Computed values

We ran PBEsol on MnAgCuAl (space group F4̄3m) and found that its magnetization M is 0.90 μB per atom.
When Al₄N₃P (space group Cm) is calculated with r²SCAN, the computed direct gap Eg,dir is 0.898 eV.
We ran LDA on AgF₂H (space group R3̄m) and found that its computed direct gap Eg,dir is 0.989 eV.
When Ba₂Ag₄Sn₃As (space group P4̄m2) is calculated with GAM, the average volume per atom is 28.9 Å³/atom.
We ran HSE06 on Mn₂CrSnS₆ (space group R3) and found that its magnetization M is 1.20 μB per atom.
When FeCo₂Ge (space group P4/mmm) (-0.8% equibiaxial strain in (001)) is calculated with MACE-MPA-0 (machine-learned potential), the energy difference ΔE with respect to the unstrained lattice is 0.457 meV per atom and the average in-plane stress (tensile positive) is -0.736 GPa.
We ran SevenNet-0 (machine-learned potential) on Ni₂Co₃RuSi₄ (space group C2/m) and found that its highest phonon frequency at q = 0 for the cell used in the calculation is 459.5 1/cm and its total energy with respect to the P2/m-ordered phase is 11.28 meV per atom.
We ran r²SCAN on La₈Pt₂Se₂TeS₃ (space group C2/m) (-0.75% equibiaxial strain in (100)) and found that its maximum first-shell bond length around selenium is 3.102 angstrom and its lattice strain Δd/d0 of the (100) planes is 0.407 %.
We ran HSE06 on ZrAuGa (space group P6₃/mmc) and found that its c33 is 145.3 GPa, its c44 is 55.59 GPa, its νH is 0.303, its longitudinal wave speed cL in a polycrystal is 4.458 km s⁻¹, its polycrystalline shear wave velocity is 2.368 km s⁻¹ and its θD from the mean sound velocity is 299.6 K.
When Ti₂PbN (space group R3̄m) is calculated with HSE06 (remark: without LO-TO splitting), the highest Γ-point phonon frequency is 592 1/cm.
We ran LDA on Sr₂FeWSe₆ (space group Fm3̄m) and found that its magnetization M is 0.36 μB per atom.
When Cr₇Ge (space group Pm3̄) (-2% equibiaxial strain in (111)) is calculated with mBEEF, the electronic density of states near the Fermi level (within about 0.2 eV) is 0.776 states/eV per atom.
We ran PBEsol on EuPtAl₂ (space group R3m) and found that its incompressibility is 72 GPa.
When TiSe₂ (space group Pa3̄) is calculated with rev-vdW-DF2, the average volume per atom is 20.8 Å³/atom. Experimentally, TiSe2 (P-3m1) has a volume of 21.80 Å³/atom (diffraction).
When ScPO₄ (space group P6₂22) is calculated with MACE-MPA-0 (machine-learned potential), the enthalpy of formation is -3.00 eV atom⁻¹.
When a 2D slab of Hf₃TiSe₈ is calculated with rVV10, the ionization potential is 5.53 eV.
We ran r²SCAN on Sc₂ZrTiCo₄ (space group P4/mmm) (remark: doubtful) and found that its cell parameter a is 4.406 angstrom, its lattice parameter c is 6.253 angstrom, its mass per unit volume is 6.359 g/cm³, its nearest-neighbor distance averaged over all atoms is 2.684 angstrom, its shortest Ti–X distance (X in the first shell) is 2.666 angstrom and its maximum first-shell bond length around titanium is 2.666 angstrom.
When LuHI₂ (space group P6₃/mmc) (ε_[112̄0] = +1.6%, uniaxial) is calculated with HLE17, the computed bandgap energy is 4.18 eV.
We ran PBEsol on PtHgF₆ (space group R3̄) and found that its incompressibility is 32 GPa.
When NiCo₃Ag₃Cu (space group P4̄m2) is calculated with PBEsol+DMFT, the largest long-lived d-shell local moment in the paramagnetic state is 1.553 μ_B, the largest instantaneous d-electron local moment is 1.821 μ_B and the effective mass enhancement is 7.199.
We ran PBEsol on BeZnSeTe (space group Pmm2) (-2% biaxial strain in the (010) plane) and found that its average volume per atom is 21.5 Å³/atom.
We ran PBEsol on 15R-ZnS (ε_[0001] = +0.75%, uniaxial) and found that its electron effective mass m* is 0.17 m_e. Experiment gives unstrained ZnS (phase not stated) an electron mass of 0.28 m_e (300 K).
When CrPd₅Te (space group P4/mmm) (under 16 GPa pressure) is calculated with r²SCAN, the electronic density of states near the Fermi level (within about 0.4 eV) is 0.622 states/eV per atom and the maximum atom-resolved spin moment is 3.611 μ_B.
When PtZn₂Ge (space group P6₃/mmc) (-1.5% equibiaxial strain in (0001)) is calculated with r²SCAN, the electronic density of states near the Fermi level (within about 0.2 eV) is 0.184 states/eV per atom, the energy difference ΔE with respect to the unstrained lattice is 7.709 meV per atom and the average in-plane stress (tensile positive) is -5.283 GPa.